DFT results

| formula | symmetry | system | theory | remark | result | observed |
|---|---|---|---|---|---|---|
| TaSiC2 | #156 | - | GGA-PBE | - | volumetric mass density 7.767 g cm⁻³; mean nearest-neighbor separation 1.969 Å; cell parameter a 3.217 Å; unit-cell edge length c 5.557 Å; average Ta-site bond length (4 nearest neighbors) 2.090 Å | - |
| GaFeO2Cl2 | - | freestanding sheet | GGA-PBEsol | - | cell parameter a 3.290 Å; cell length b 3.690 Å; mean nearest-neighbor separation 2.058 Å; thickness between the outermost atoms 5.182 Å | - |
| Pt3Ag3SnSb | Pmm2 | - | GGA-PBEsol | - | density of states within about 0.2 eV of the Fermi energy 0.423 states/eV per atom | - |
| Cd3ZnS4 | P-43m | - | r²SCAN | - | calculated E_g^dir 1.723 eV | - |
| orthorhombic perovskite FeTiO3 | - | - | SevenNet-l3i5 (machine-learned potential) | not the ground state | V/N 10 A^3/atom | FeTiO3 (R-3): volume = 10.53 Å³/atom (diffraction) |
| CsCl-type MgLa | - | - | GGA-PBE | - | V/N 31 A^3/atom | volume = 31.05 Å³/atom (diffraction) |
| Sc2Ge2Te5 | #164 | +4.5% shear strain between [1-100] and [0001] | rev-vdW-DF2 | - | mean nearest-neighbor separation 2.909 Å; min. Sc–1NN distance 2.839 Å; first-shell Sc bond distance (max.) 3.086 Å | - |
| InAl3Cd2Se8 | #5 | - | PET-MAD-S 1.6 (machine-learned potential) | - | V/N 27 A^3/atom | - |
| chalcopyrite GaCuSe2 | - | +1.6% biaxial strain in the (001) plane | GGA-PBEsol | - | E_strain 2.736 meV/atom; average in-plane stress (σ_xx + σ_yy)/2 (tensile > 0) 1.270 GPa | - |
| Ir2Co3Ni | C2/m | -1.2% uniaxial strain along [001] | GGA-PBE | - | net magnetic moment μ 0.9 μB per atom | - |
| ordered Cd0.5Zn0.5O | #166 | - | GGA-PBEsol | - | V/N 11 A^3/atom | - |
| ZnCuO2 | #156 | at 12 GPa | r2SCAN+rVV10 | doubtful: it includes the strain energy of another functional's geometry | H − H(Cm) -11.80 meV/atom | - |
| Mo2TiHfSi8 | #6 | -1.6% biaxial strain in the (100) plane | r²SCAN | - | density of states within about 0.4 eV of the Fermi energy 0.364 states/eV per atom; E_strain 5.792 meV/atom; average in-plane stress (σ_xx + σ_yy)/2 (tensile > 0) -3.837 GPa | - |
| chalcopyrite AlCuTe2 | - | - | PW91 | - | calculated E_g^dir 0.991 eV | band gap = 2.06 eV |
| Ag2CaGeO4 | #121 | +2.4% uniaxial strain along [100] | GGA-PBEsol | doubtful: the gap is so narrow that the bands may be inverted | hole effective mass (harmonic mean over directions) 2.107 mₑ | - |
| PtZrS2Se2 | - | freestanding sheet | r²SCAN | - | hole effective mass (harmonic mean over directions) 0.718 mₑ | - |
| ZnPbSeTe | #160 | - | MACE-MPA-0 (machine-learned potential) | - | V/N 31 A^3/atom | - |
| Si2GeO6 | #5 | - | r²SCAN | - | V/N 13 A^3/atom | - |
| Ca2TiRuO6 | P4/mmm | - | rVV10 | - | density of states within about 0.2 eV of the Fermi energy 0.343 states/eV per atom; spin polarization near the Fermi level 24.80 % | - |
| SnSrO2 | #99 | - | PBEsol+D3(BJ) | doubtful: it relaxed to a cell whose proportions differ from the given one's by over 8% | calculated energy band gap 0.2 eV | - |
| Al2GaYN4 | #47 | on the lattice of YScAl2N4 | GGA-PBEsol | - | mean nearest-neighbor separation 2.151 Å; average Ga-site bond length (6 nearest neighbors) 2.145 Å | - |
| NiCo | #166 | - | GGA-PBEsol | - | density of states within about 0.2 eV of the Fermi energy 1.086 states/eV per atom; Fermi velocity averaged over the Fermi surface 3.414 10⁵ m/s; spin polarization near the Fermi level -71.33 %; largest local spin magnetic moment μ_spin 1.599 Bohr magnetons; energy difference ΔE with respect to the P4/nmm phase 3.32 meV/atom | NiCo (alloy, Fm-3m): ordered moment = 1.8 μB (for Co, neutron diffuse scattering) |
| orthorhombic Mn2Ca3O7 | #36 | +3% uniaxial strain along [001], other dimensions held | LDA | - | net magnetic moment μ 0.5 μB per atom | - |
| Pb2RbCsBr6 | #123 | - | PET-OMat-S+D3(BJ) (machine-learned potential) | without LO-TO splitting | highest optical phonon frequency at Γ 160 cm-1 | - |